Simulation summary

* CsAg2TiCl8 (space group P-1): r²SCAN+rVV10 ΔE$_{f}$ -1.44 eV atom⁻¹
* tetragonal CaY$_{2}$Pd$_{2}$ (space group P4/mbm): r2SCAN meta-GGA reflectance at 450 nm 44 %, reflectance at 550 nm 51 %, reflectance at 633 nm 56 %, reflectance at 650 nm 56 %
* ScAu (space group Pm-3m): r2SCAN meta-GGA ΔE$_{f}$ -0.86 eV atom⁻¹ [experiment: formation enthalpy = -152 kJ/mol]
* FeRuP (space group Pnma): r2SCAN meta-GGA ΔE$_{f}$ -0.39 eV atom⁻¹
* cubic Ni$_{10}$GeB$_{3}$ (space group Fm$\bar{3}$m): r2SCAN meta-GGA electron occupation of the 3d subshell per nickel atom 8.8, Ni 3d-band center vs. E$_{F}$ (occupied states) -2.19 eV, electron occupation of the 4s subshell per germanium atom 1.5, Ge 4s-band center vs. E$_{F}$ (occupied states) -9.74 eV, electron occupation of the 4p subshell per germanium atom 3.1, Ge 4p-band center vs. E$_{F}$ (occupied states) -4.62 eV
* tetragonal Ba$_{2}$PtAgN (space group P4/mmm): r²SCAN+rVV10 ε$_{2}$^inter(0.5 eV) 26, ε$_{2}$^inter(0.75 eV) 19, ε$_{2}$^inter(1 eV) 16, ε$_{2}$^inter(1.25 eV) 17, ε$_{2}$^inter(1.5 eV) 9.2, ε$_{2}$^inter(2 eV) 5.9
* cubic K$_{2}$LiVCl$_{6}$ (space group Fm$\bar{3}$m): r²SCAN+U average volume per atom 23.8 Å³ per atom
* monoclinic Hf$_{2}$NiIr (space group P2$_{1}$/m): r2SCAN meta-GGA ΔE$_{f}$ -0.78 eV atom⁻¹
* LaPt4Bi12 (space group Im-3): r²SCAN+rVV10 small-sphere absorption in water over the 400–700 nm range 14 μm²/μm³, small-sphere absorption in water over the 700–1350 nm range 4.1 μm²/μm³
* hexagonal MgSe$_{2}$ (space group P6$_{3}$/mmc): r²SCAN+rVV10 shifted to the HSE06 gap ordinary refractive index at 589 nm 2.23, refractive index n$_{c}$ at 589 nm 3.72
* monoclinic CsSnICl$_{2}$ (space group P2$_{1}$/m): r²SCAN+rVV10 nearest-neighbour Sn–Cl distance 2.49 Å, nearest-neighbour Sn–I distance 2.97 Å, nearest-neighbour Cs–Cl distance 3.47 Å
* C10H8N4S (space group P3221): HSE06 hybrid DFT calculated minimum vertical gap between the valence and conduction bands 4.86 eV, calculated band-gap energy (incl. SOC) 4.85 eV